{"compound": "ordered NaTa0.5Nb0.5O3", "space_group": "#225", "method": "DFT-PBE", "remark": "without LO-TO splitting", "top zone-centre optical mode [cm-1]": 928}
{"compound": "CdCuAl4O8", "space_group": "#216", "method": "SevenNet-l3i5 (machine-learned potential)", "remark": "without LO-TO splitting", "top zone-centre optical mode [cm-1]": 784}
{"compound": "LaLuO3", "space_group": "P3m1", "system": "+2.25% shear strain between [0001] and [1-100]", "method": "DFT-PBE", "remark": "without LO-TO splitting", "top zone-centre optical mode [cm-1]": 512}
{"compound": "NbS2", "system": "two-dimensional structure", "method": "PET-OMat-S (machine-learned potential)", "remark": "without LO-TO splitting", "top zone-centre optical mode [cm-1]": 373}
{"compound": "ordered Ge0.125Si0.875", "space_group": "#38", "method": "DFT (r2SCAN)", "remark": "without LO-TO splitting", "top zone-centre optical mode [cm-1]": 509}
{"compound": "ordered CdSe0.5Te0.5", "space_group": "#160", "system": "on the lattice of Hg2SeTe", "method": "DFT-PBE", "remark": "without LO-TO splitting", "top zone-centre optical mode [cm-1]": 158}
{"compound": "TaP", "space_group": "#109", "method": "DFT-PBEsol", "remark": "without LO-TO splitting", "top zone-centre optical mode [cm-1]": 409, "lab value": "highest zone-centre phonon 410.9 cm⁻¹ (non-centrosymmetric body-centred tetragonal (NbAs type), single crystal, 300 K, polarized micro-Raman)"}
{"compound": "L12 Co3Pt", "system": "at 20 GPa", "method": "EAM (force field)", "remark": "without LO-TO splitting", "top zone-centre optical mode [cm-1]": 327}
{"compound": "In2AsP", "space_group": "P-4m2", "method": "PET-OMAD-S (machine-learned potential)", "remark": "without LO-TO splitting", "top zone-centre optical mode [cm-1]": 297}
{"compound": "Co2ZrSi2", "space_group": "#139", "system": "-2.25% uniaxial strain along [110], other dimensions held", "method": "SevenNet-0 (machine-learned potential)", "remark": "without LO-TO splitting", "top zone-centre optical mode [cm-1]": 468}
{"compound": "ordered Hf0.5Ti0.5S2", "space_group": "#119", "method": "PET-OMat-S (machine-learned potential)", "remark": "without LO-TO splitting", "top zone-centre optical mode [cm-1]": 342}
{"compound": "TiNbSi4", "space_group": "#22", "method": "MACE-MPA-0 (machine-learned potential)", "remark": "without LO-TO splitting", "top zone-centre optical mode [cm-1]": 383}